First-principles data

Q: What does B3LYP give for hexagonal Laves phase LaOs₂?
A: The formation energy is -0.15 eV per atom.

Q: What does vdW-DF3-opt2 give for corundum-type Mg₄Ta₂O₉?
A: The volume is 10.9 Å³ per atom.
Measurements on it find a volume of 10.82 Å³/atom (diffraction).

Q: What does r2SCAN+D4 give for L21 Ni₂HfAl?
A: The magnetic moment is 0.00 μB per atom.

Task: estimate the HSEsol result for wolframite-type MnMoO4 (P2/c).
Answer: static dielectric constant 16.8
Experiment gives MnMoO4 (C2/m) a static permittivity of 8.5 (ceramic, microwave frequency).

Q: What does r2SCAN0 give for B1 Co1 (Pnma, orthorhombic)?
A: The calculated band gap is 0.00 eV.
Experimentally, it has a band gap of 0 eV (a metal, no gap).

Task: estimate the r²SCAN result for Cu3N (Pm-3m).
Answer: lattice constant a 3.785 Å
In the lab, it shows a = 3.807 Å (ReO3 type).

Q: What does HSEsol give for langasite-type Sr₃Ga₃TaSi₂O₁₄?
A: The static dielectric constant is 13.6.
In experiments on Sr3Ga3TaSi2O14 (P321), the static permittivity is 13.1 (Ca3Ga2Ge4O14 type, single crystal, in the basal plane).

Q: What does HSEsol give for tetragonal CsO₂ (remark: in its own antiferromagnetic order)?
A: The magnetic moment is 0.00 μB per atom.

Task: estimate the revTPSS result for antifluorite Mg₂Ge.
Answer: isotropic shear modulus 44.9 GPa, isotropic Young's modulus 105 GPa, isotropic Poisson's ratio 0.172, elastic constant C11 114 GPa, elastic constant C12 23.0 GPa and elastic constant C13 23.0 GPa
Measurements on Mg2Ge (Fm-3m) find a shear modulus of 46.8 GPa (Voigt average from measured stiffnesses), a C11 of 117.9 GPa (sound velocities) and a C12 of 23 GPa (single crystal, 298 K, adiabatic).

Q: What does r2SCAN+D3 give for delta-Ni₂Si?
A: The formation energy is -0.57 eV per atom.
Experimentally, it has a formation enthalpy of -132 kJ/mol, or -0.456 eV/atom.

Task: estimate the optB88-vdW result for delafossite CuInO2 (R-3m).
Answer: calculated least direct gap 0.70 eV

Task: estimate the revPBE+D3 result for Cl1 K1.
Answer: elastic constant C33 42.1 GPa, elastic constant C44 5.4 GPa and elastic constant C66 5.4 GPa
Measurements on it find a C44 of 6.34 GPa (single crystal, 298 K).